PBE predicts that CaCu5-type LaCo5 in P6/mmm has a lattice constant a of 5.036 Å, a lattice constant c of 3.957 Å, a density of 8.285 g/cm³ and a mean distance to the nearest neighbour of 2.530 Å. In the lab, it shows a = 5.108, c = 3.95 Å (degassed, hydrogen removed) and a density of 8 g/cm³ (CaCu5 type).
LDA gives NbWCN in Pmm2 a theoretical band gap of 0.00 eV.
PBE gives InAlBi2 in Pmm2 (on the lattice of InAlSb2) a density of states within about 0.2 eV of the Fermi level of 0.422 states/eV per atom and a mean Fermi velocity of 9.654 10⁵ m/s.
PBE predicts that tetragonal BaTiO3 in P4mm (at 2.5 GPa) has a theoretical band gap of 1.78 eV. As measured, BaTiO3 (P4mm) at ambient pressure has a band gap of 3.2 eV.